## Zr-Ti-Co-Cu compound Zr₂TiCo₃Cu₆ (space group Cmcm)
DFT (PBEsol) results
density of states within about 0.4 eV of the Fermi level: 0.371 states/eV per atom
energy relative to the Fmmm order: -2.070 meV/atom

## CH₃N₃O₂Se (space group P1̄), -0.8% biaxial strain in the (010) plane
optB88-vdW results
calculated band gap: 3.67 eV

## inverse Heusler Fe2CoSi (space group F-43m)
HSE06 hybrid DFT results
remark: doubtful: the run may have ended in a false, metastable or unconverged electronic or spin state
magnetic moment: 1.51 μB per atom
measured: saturation moment per atom = 1.248 μB (inverse Heusler Xa (Hg2CuTi type))

## AuTaF6 (space group P42/mcm), on the lattice of AgTaF6
LDA (VWN) results
calculated smallest direct gap: 1.485 eV